crystal; space group; method; atomic volume [Å^3/atom]; experiment
Tl23AgMg4Cl32; No. 65; HSEsol; 32.5; -
Nb4AlC3; No. 194; r2SCAN; 13.0; -
BaPd2In3; No. 63; r2SCAN; 24.2; -
Ba2TeO5; No. 15; r2SCANh; 15.8; -
BaB2S4; No. 9; r2SCAN+rVV10; 21.0; volume = 20.99 Å³/atom (diffraction)
Ba16MoGe16Si15; No. 146; r2SCAN; 26.8; -
ScZrNi2Sn2; No. 160; r2SCAN; 19.2; -
Sr23CaZr4O32; No. 65; r2SCAN0; 17.1; -
TiSi2O6; No. 15; r2SCAN; 11.6; -
NaPdH2; No. 123; r2SCAN; 10.8; -
TmNiGe2; No. 63; r2SCAN; 17.1; -
Co2FeGe; No. 123; r2SCAN; 11.7; -
Ba2ZnSe3; Pnma; r2SCAN; 30.1; -
Bi16SnO19(SO3)7; No. 1; HSE06; 14.9; -
Hf3InC; No. 221; r2SCAN; 18.2; -
Sr2Pd3P3; No. 71; r2SCAN; 19.1; Sr2Pd3P3 (Pmmm): volume = 18.92 Å³/atom (diffraction)
Ce2Rh3Bi5; No. 36; r2SCAN; 24.4; -
Tb2CuGe4O12; No. 2; HSE06; 13.4; volume = 13.33 Å³/atom (diffraction)
TlAuO2; No. 166; r2SCAN; 16.4; -
ScGa3(NO2)4(NO3)16; No. 82; HSE06+D3; 13.2; -
BaBi2O4; C2/m; HSE06; 22.6; -
Ce2InO2; No. 139; r2SCAN; 21.9; -
GdAuZn2; No. 63; PBEsol; 18.6; -
Sr3Pt2Ga; Pnma; r2SCAN; 28.5; -